DFT results

orthorhombic Pd3LiSr3 (Cmcm)
functional: r²SCAN
E_f: -0.6 eV/atom

tetragonal magnesium boron nitride (Mg3BN3) (P4/mmm), (110) slab, d_slab = 6.5 Å
functional: LDA
remark: doubtful: it includes the strain energy of another functional's geometry
surface energy σ: 0.9 J/m^2

monoclinic BiSrO3 (C2/c), As_Bi (site 2 of 2), on 1 of 8 sublattice sites
functional: GGA-PBEsol
substitutional energy: -0.9 eV

monoclinic Sn2SSe3 (Cm), two-dimensional crystal, 2-layer slab
functional: rVV10
cleavage energy E_cl: 0.4 J/m^2

orthorhombic InAu6Sb (Pmm2)
functional: mBEEF
volume per atom: 18 Å³/atom

hexagonal InHf4C2As (P-6m2)
functional: LDA
calculated electronic band gap: 0.0 eV

BaPb3V2O8 (Amm2)
functional: r²SCAN
density ρ: 8.273 g/cm^3
average distance from each atom to its closest neighbor: 2.099 Å
lattice parameter a: 5.511 Å
length of lattice vector b: 5.487 Å
c-axis length: 13.13 Å
average nearest-neighbor distance around Ba (CN = 9): 2.778 Å

NiAs-type niobium monosulfide (P63/mmc)
functional: GGA-PBEsol
volume per atom: 15 Å³/atom
experiment: volume = 15.42 Å³/atom (diffraction)

tetragonal AuNb2Ti5 (I4/mmm)
functional: r²SCAN
density of electronic states g(E) within roughly 0.4 eV on either side of the Fermi level: 1.411 states/eV per atom

hexagonal Al3CuCa2 (P63/mmc), (10-10) slab, d_slab = 14.5 Å
functional: r²SCAN
density of electronic states g(E) within roughly 0.2 eV on either side of the Fermi level: 0.464 states/eV per atom

tetragonal GaZn4Zr5 (P4/mmm)
functional: PET-MAD-S 1.6 (machine-learned potential)
incompressibility: 105 GPa

RbNiInCl6 (P312)
functional: r2SCAN+rVV10
remark: doubtful: it includes the strain energy of another functional's geometry
E_f: -1.5 eV/atom

Hf2NbCN2 (I4mm)
functional: r2SCAN-L
density of electronic states g(E) within roughly 0.2 eV on either side of the Fermi level: 0.310 states/eV per atom

tetragonal Ni6SrP2 (P4/mmm), neutral Va_Ni (12-fold site), 36-site supercell
functional: r²SCAN
remark: doubtful
total magnetic moment per cell: 6.85 μ_B

rhenium ditelluride (ReTe2), thin film exposing the (001) face, ca. 13 Å thick, outermost tellurium exchanged for selenium
functional: HSE
calculated electronic band gap: 0.0 eV

Sr3Au4Cu2 (C2/m), (001) surface, 8.4 Å film
functional: HSE
calculated electronic band gap: 0.0 eV

tetragonal nickel selenide (NiSe) (P42/mnm)
functional: GGA-PBEsol
density of electronic states g(E) within roughly 0.2 eV on either side of the Fermi level: 0.716 states/eV per atom

monoclinic NbRhSe2Te2 (Pm), two-dimensional crystal, 1L
functional: r2SCAN+D3(BJ)
remark: doubtful
E_vac − E_CBM: 5.0 eV

trigonal Sn6CuAu5 (P-31m)
functional: optB88-vdW
density of electronic states g(E) within roughly 0.4 eV on either side of the Fermi level: 0.360 states/eV per atom

monoclinic Ni8Pt3Fe3Mn2 (Pm), Mo_Mn (next to 1 Fe, 1 Mn, 8 Ni and 2 Pt), on 1 of 4 sublattice sites
functional: r²SCAN
substitutional energy: 1.2 eV

Cu3Au-type InMg3
functional: HSE
density of electronic states g(E) within roughly 0.4 eV on either side of the Fermi level: 0.303 states/eV per atom

Sc6Ag5Sn (Immm)
functional: MACE-MPA-0 (machine-learned potential)
frequency of the lowest Γ-point optical mode (negative values denote imaginary frequencies): 35.49 cm-1

hexagonal Bi2Si3O9 (P63/m), Rh_Si, on 1 of 6 sublattice sites
functional: HSE
remark: doubtful: the cells may differ in a second way, such as a distortion that only some of them made, so their differences needn't come from the stated change
average bond length at the dopant site (4 nearest neighbors): 1.899 Å

trigonal Al9NiPt5 (P3m1), neutral Ni_Al (site 3 of 9), 45-site supercell
functional: HSE12
density of electronic states g(E) within roughly 0.4 eV on either side of the Fermi level: 0.181 states/eV per atom

monoclinic Ag2W5 (C2/m)
functional: GGA-PBEsol
remark: without LO-TO splitting
highest Γ-point phonon frequency: 205 cm-1

tetragonal La2AsSe (I41/amd), (001) slab, d_slab = 9.1 Å
functional: rev-vdW-DF2
calculated electronic band gap: 0.0 eV

Cu2HgSnS4 (I-42m), Ag substituting for Hg, 1 in 4
functional: GGA-PBEsol
substitutional energy: 0.2 eV

strontium metatantalate (SrTa2O6), thin film exposing the (010) face, film thickness ~8 Å, plane indexed on the ordered lattice
functional: HSE
E_vac − E_CBM: 2.2 eV

monoclinic In2Hf5 (C2/m)
functional: HSE12s
density of electronic states g(E) within roughly 0.2 eV on either side of the Fermi level: 0.726 states/eV per atom

TiCoNiZn (F-43m), (110) surface, 10.2 Å film
functional: HSE
density of electronic states g(E) within roughly 0.2 eV on either side of the Fermi level: 0.421 states/eV per atom

Al2CS (I-42d), (110) surface, 8.9 Å film
functional: HISS
E_vac − E_VBM: 5.8 eV

Pd5Cu5B2 (F-43m), neutral O interstitial, 24-atom cell
functional: r²SCAN
displacement d_max of the most displaced host atom: 0.267 Å